LaPt4Pd (space group P6/mmm) was studied in LAK (remark: doubtful: it includes the strain energy of another functional's geometry), where its enthalpy of formation equals -0.79 eV per atom.
Mg3Pd (space group P63/mmc) was studied in SevenNet-0 (machine-learned potential), where its enthalpy of formation equals -0.40 eV per atom.
Sc3TiCo16Au4 (space group P-43m) was studied in SevenNet-0 (machine-learned potential), where its enthalpy of formation equals -0.19 eV per atom.
Within r²SCAN+SOC, Ca4PdPt3In2 (space group P1) (remark: doubtful: it includes the strain energy of another functional's geometry) is found to have an enthalpy of formation of -0.91 eV per atom.
Sc4Co (space group I4/m) was studied in HSE06 (remark: doubtful: it includes the strain energy of another functional's geometry), where its enthalpy of formation equals -0.06 eV per atom.
Within HSE06, CsRb2In9 (space group I-4m2) (remark: doubtful: it includes the strain energy of another functional's geometry) is found to have an enthalpy of formation of -0.18 eV per atom.
MnSnSb2O8 (space group Cmmm) was studied in r2SCAN (remark: not the ground state), where its enthalpy of formation equals -1.71 eV per atom.
Within PBEsol+D3(BJ), elpasolite cesium sodium lanthanum chloride is found to have an enthalpy of formation of -2.45 eV per atom. Measurements on it find a formation enthalpy of -2391 kJ/mol, or -2.478 eV/atom (ideal cryolite (elpasolite), cubic, single crystal, 298 K, solution calorimetry with thermochemical cycle).